Computed values

AgTaO3 (C2/m) by DFT-PBEsol -> static dielectric constant 14.2; vs expt.: AgTaO3 (R3c): static permittivity = 150 (powder, dielectric measurement at 1 MHz)
Cu2ScAlCl8 (C2) by DFT-PBEsol (remark: doubtful: it relaxed to a cell whose proportions differ from the given one's by over 8%) -> static dielectric constant 5.0
chalcopyrite CuBSe2 (I-42d), -1.5% uniaxial strain along [110] by DFT-PBEsol -> static dielectric constant 10.8
scheelite-type BaWO4 (I41/a), +3% biaxial strain in the (001) plane, other dimensions held by DFT-PBEsol -> static dielectric constant 10.8; vs expt.: unstrained BaWO4 (scheelite, I41/a): static permittivity = 8.1 (ceramic, at microwave frequency)